Computed values

CdZn3STe3 (Pmm2), neutral S-on-Te antisite (next to 1 Cd and 3 Zn), 32-atom cell by DD-RSH-CAM → calculated widest gap near the Fermi level 1.704 eV, calculated gap between filled and empty levels 1.704 eV
Ga₂SSe₂ (Cm) by HSE06 → calculated widest gap near the Fermi level 1.597 eV, calculated gap between filled and empty levels 1.597 eV
SrNi₂V₂O₈ (R3̄) by HSE06 → calculated widest gap near the Fermi level 4.059 eV, calculated gap between filled and empty levels 4.059 eV, largest spin moment on one atom 1.717 μB
Cd₄ZnSeTe₄ (Cm), neutral Cd vacancy (VCd) (site 3 of 4), 30-atom simulation cell by DD-r²SCANH → calculated widest gap near the Fermi level 1.229 eV
KCaCl₃ (Cmcm), neutral Cl vacancy (VCl) (site 1 of 2), 30-atom simulation cell by LDA → calculated widest gap near the Fermi level 3.921 eV, calculated gap between filled and empty levels 0.299 eV
WMoSe₄ (R3m), neutral Mo antisite on the Se site (MoSe) (site 4 of 4), 24-atom simulation cell by HSE06 → calculated widest gap near the Fermi level 0.968 eV, calculated gap between filled and empty levels 0.968 eV, net spin moment of the cell 2 μB, largest spin moment on one atom 2.175 μB; vs lab value: Mo0.5W0.5Se2 (monolayer, P63/mmc): optical gap = 1.57 eV (monolayer, 300 K, photoluminescence)
PbBrI (Pnma), In substitutional on Pb (InPb), site fraction 1/8 by GGA-PBEsol (remark: doubtful: the moment doesn't fit the electron count, so bands are partly filled on this k-mesh) → calculated widest gap near the Fermi level 1.406 eV, calculated gap between filled and empty levels 0.000 eV
wolframite-type InVO4 (P2/c) by GW (G0W0@r²SCAN) → calculated widest gap near the Fermi level 3.162 eV, calculated gap between filled and empty levels 3.162 eV
ZnGa₂S₄ (P4̄2m), P substitutional on S (PS), site fraction 1/16 by DD-r²SCANH → calculated widest gap near the Fermi level 2.426 eV, calculated gap between filled and empty levels 2.426 eV, net spin moment of the cell 1 μB, largest spin moment on one atom 0.489 μB
MgAg₂InF₇ weberite, Ti substitutional on In (TiIn), site fraction 1/4 by DD-r²SCANH (remark: doubtful) → calculated widest gap near the Fermi level 3.739 eV, calculated gap between filled and empty levels 3.739 eV
CuBO₂ (I4̄2d), Pb substitutional on B (PbB), site fraction 1/10 by DD-RSH-CAM → calculated widest gap near the Fermi level 2.511 eV, net spin moment of the cell 1 μB, largest spin moment on one atom 0.148 μB
PbCd₂ZnSe₄ (Cm), In substitutional on Zn (InZn), site fraction 1/4 by HSE06 (remark: doubtful: the k-mesh, or the interpolation on it, may be too coarse) → calculated widest gap near the Fermi level 0.853 eV
Na₂Pb₂S₃ (P1̄), Sn substitutional on Pb (SnPb), site fraction 1/10 by GGA-PBEsol → calculated widest gap near the Fermi level 1.025 eV, calculated gap between filled and empty levels 1.025 eV
Na₅InS₄ (P2₁/m) by HSE06 → calculated widest gap near the Fermi level 3.085 eV, calculated gap between filled and empty levels 3.085 eV
Al2GeSiO7 (Cc) by DD-r²SCANH → calculated widest gap near the Fermi level 8.530 eV, calculated gap between filled and empty levels 8.530 eV
YIn₆GaN₈ (P4̄2m) by mBEEF → calculated widest gap near the Fermi level 0.780 eV, calculated gap between filled and empty levels 0.780 eV